| Compound | Space group | Functional | Result | measured |
|---|---|---|---|---|
| double perovskite Ba2ScTaO6 | Fm-3m | r2SCAN shifted to the HSE06 gap | long-wavelength index of refraction 2.06; electronic part of the relative permittivity (εel) 4.25; optical constant n at 589 nm 2.11; Abbe number Vd 34; E_onset (direct absorption, α = 1/μm) 4.90 eV; calculated absorption onset relative to the band gap 0.23 eV | - |
| CeNa2O3 | C2/m | r2SCAN shifted to the HSE06 gap | long-wavelength index of refraction 1.87; electronic part of the relative permittivity (εel) 3.49; optical constant n at 589 nm 1.91; birefringence in the long-wavelength limit 0.120; birefringence value (Δn) at λ = 589 nm 0.135; Abbe number Vd 26 | - |
| BiI3 | P-31m | r2SCAN+rVV10 shifted to the HSE06 gap | long-wavelength index of refraction 2.63; electronic part of the relative permittivity (εel) 6.90; optical constant n at 589 nm 2.95; birefringence in the long-wavelength limit 0.064; birefringence value (Δn) at λ = 589 nm 0.118; Abbe number Vd 5.8 | BiI3 (R-3): refractive index = 3.13 (single crystal, at 1000 nm), electronic permittivity = 6.4 (along c), size of the birefringence = 0.22 (single crystal, at 1200 nm, 295 K, uniaxial negative) |
| C14H8CuF4O5 | P-1 | r2SCAN+rVV10 shifted to the HSE06 gap | long-wavelength index of refraction 1.67; electronic part of the relative permittivity (εel) 2.79; optical constant n at 589 nm 1.70; birefringence in the long-wavelength limit 0.219; birefringence value (Δn) at λ = 589 nm 0.240; Abbe number Vd 28 | - |